Computed values

BaSrCdMoO6 (P21) was studied in r2SCAN+rVV10, where its computed band gap equals 2.78 eV.
LiBaSr2CuSc2O5Te2 (I-4m2, no. 119) was studied in DD-RSH-CAM with spin-orbit coupling, where its computed band gap equals 3.36 eV.
Within G0W0 with spin-orbit coupling, SrCd2As2 (P-3m1) is found to have a computed band gap of 0.91 eV.
Within HSE, CsAgThTe3 (Cmcm, no. 63) is found to have a computed band gap of 1.86 eV.
Within HSE, Zn2InCl5 (Fd-3m) is found to have a computed band gap of 4.12 eV.
Within HSE, MgB2C2 (Cmce, no. 64) is found to have a computed band gap of 1.88 eV.
CoSiN2 (Pna21, no. 33) was studied in HSE, where its computed band gap equals 3.64 eV.
Within HSE, Tl2GeO3 (P21, no. 4) (no spin) is found to have a computed band gap of 2.63 eV.
Ag2SiTe3 (Imm2) was studied in HSE, where its computed band gap equals 0.00 eV.
Within r2SCANh, Lu4Ta12O35S (Cm, no. 8) is found to have a computed band gap of 3.52 eV.
Within r2SCAN+rVV10, Sr3Au2Zn3 (Cmcm, no. 63) is found to have a computed band gap of 0.00 eV.
Within r²SCAN, HgTiO3 (P21/c, no. 14) is found to have a computed band gap of 2.89 eV.
NaSb2Te4 (R-3m, no. 166) was studied in r2SCAN+rVV10, where its computed band gap equals 0.00 eV.
Experimentally, GaAl2N3 (alloy, P63mc) has a band gap of 4.87 eV (film, optical transmittance and reflectance). Within evGW0, GaAl2N3 (Cmc21) is found to have a computed band gap of 5.55 eV.
Cu2HgGeTe2S2 (Fmm2, no. 42) was studied in HSE, where its computed band gap equals 0.44 eV.
TmSbO4 (P-1, no. 2) was studied in HSE (remark: 4f levels left out), where its computed band gap equals 4.29 eV.
NaPb8Sn18Te27 (Fm-3m, no. 225) was studied in r²SCAN, where its computed band gap equals 0.00 eV.
Y3O4I (P4/mmm) was studied in HSE, where its computed band gap equals 2.96 eV.
Within r²SCAN, MgNi2Bi (Fm-3m, no. 225) is found to have a computed band gap of 0.00 eV.
LiAgAu2Ti2O6 (C2/m, no. 12) was studied in G0W0 with spin-orbit coupling, where its computed band gap equals 2.07 eV.
Sc2CoGe6 (Cmce, no. 64) was studied in r²SCAN, where its computed band gap equals 0.00 eV.
Within r²SCAN, Ba5In3HfTa3O18 (P1) is found to have a computed band gap of 3.16 eV.
Within HSE, Al3BC (P3m1, no. 156) is found to have a computed band gap of 0.00 eV.
Within G0W0 with spin-orbit coupling, Os3Ga2As5 (I-43m, no. 217) is found to have a computed band gap of 0.57 eV.